Crystal & Space group & lab value & Theory & Calculated band gap E_g [eV] \\
\hline
CaTeF₆ & #1 & - & r²SCAN+rVV10 & 5.5 \\
CsNbWO6 & Ima2 & CsNbWO6 (alloy, Fd-3m): band gap 3.5 eV (diffuse reflectance) & DD-r²SCANH with spin-orbit coupling & 4.9 \\
CdMgSi₂Se₆ & #5 & - & HSE & 3.2 \\
Cs2NaBiBr6 & I4/m & - & HSE & 4.0 \\
KSbO₂ & #15 & - & HSE & 3.0 \\
intermetallic K₇Li₃Au₂ & #38 & - & r²SCAN & 0.0 \\
rhombohedral cadmium uranate & - & - & r²SCAN & 2.3 \\
rubidium hydroxide & #36 & - & DD-r²SCANH with spin-orbit coupling & 7.8 \\
chalcopyrite silver aluminum telluride & - & band gap 2.27 eV & HSE & 2.1 \\
BaMg2N2 & P-3m1 & - & r²SCAN & 1.3 \\
GaGeO₆P & #1 & - & HSE & 5.8 \\
Y2CO & R-3m & - & HSE & 0.4 \\
LiNbWO4 & Pmm2 & - & r²SCAN+U & 1.8 \\
K₂OHBr & #11 & - & r²SCAN+rVV10 & 4.3 \\
HgAl2O4 & Fd-3m & - & HSE & 3.0 \\
calcium lead fluoride Ca₃PbF₄ & #123 & - & r²SCAN+rVV10 & 0.0 \\
aluminum antimonate & #13 & - & HSE & 4.3 \\
lithium tetrabromoaluminate & #11 & - & HSE & 5.6 \\
phosphorus oxynitride & #62 & - & HSE & 5.4 \\
MgH2 & Pa-3 & - & HSE & 3.6 \\
calcium chloride & #122 & CaCl2 (Pnnm): band gap 10.5 eV (single crystal, XPS and quantum yield) & HSE & 6.4 \\
P₃NSe₃ & #146 & - & HSE & 2.3 \\
Hg2NbCl7 & Cc & - & HSE & 2.6 \\
molybdenum manganese boride MoMn₂B & #63 & - & r²SCAN & 0.0 \\
potassium beryllium phosphide K₄BeP₂ & #166 & - & DD-r²SCANH & 2.7 \\
Cs2TeO3 & P321 & - & r²SCAN & 3.9 \\
Na₄SbH & #36 & - & HSE & 1.7 \\
lithium palladium copper hydride LiPd₂CuH & #156 & - & r²SCAN & 0.0 \\
Li2Al3 & I41/amd & - & r²SCAN & 0.0 \\
ZnK₂I₂F₂ & #139 & - & HSE & 3.8 \\
potassium silver arsenide K₃Ag₃As₂ & #166 & - & HSE & 1.6 \\
orthorhombic strontium hydride & - & - & G0W0 with spin-orbit coupling & 5.3 \\